C3H7NO2S (P212121): calculated and measured properties

### Volume
| source | value | notes |
|---|---|---|
| r2SCAN+D3(BJ)-ATM | 9.307 Å³/atom | calculated |
| r2SCAN+rVV10 | 9.21 Å³/atom | calculated |
| r2SCAN+D3(BJ) | 9.252 Å³/atom | calculated |
| rVV10 | 9.399 Å³/atom | calculated |
| MACE-MPA-0+D3(BJ) (machine-learned potential) | 9.586 Å³/atom | calculated |
| experiment | 9.40 Å³/atom | 30 K, diffraction |

### Formation energy
| source | value | notes |
|---|---|---|
| r2SCAN+D3(BJ) | -0.487 eV/atom | calculated |
| r2SCAN+rVV10 | -0.462 eV/atom | calculated |
| r2SCAN+D3(BJ)-ATM | -0.486 eV/atom | calculated |
| rVV10 | -0.489 eV/atom | calculated |
| MACE-MPA-0+D3(BJ) (machine-learned potential) | -0.601 eV/atom | calculated |
| experiment | -534.1 kJ/mol, or -0.3954 eV/atom | formation enthalpy, quoted from NIST WebBook |
| experiment | -534 kJ/mol, or -0.395 eV per atom | formation enthalpy |

### Band gap
| source | value | notes |
|---|---|---|
| r2SCAN+D3(BJ) | 5.14 eV | calculated |
| mTASK | 6.59 eV | calculated |
| rVV10 | 4.47 eV | calculated |
| HSE06+D3(BJ) | 6.17 eV | calculated |
| r2SCAN+D3(BJ)-ATM | 5.15 eV | calculated |
| HSE06 | 6.16 eV | calculated |
| LDA | 4.50 eV | calculated |
| r2SCAN+rVV10 | 5.08 eV | calculated |
| HSE12s | 6.25 eV | calculated |
| experiment | 4.62 eV | optical gap, powder, UV transmission in KBr pellet |
| experiment | 4.68 eV | optical gap, powder, UV transmission in KBr pellet |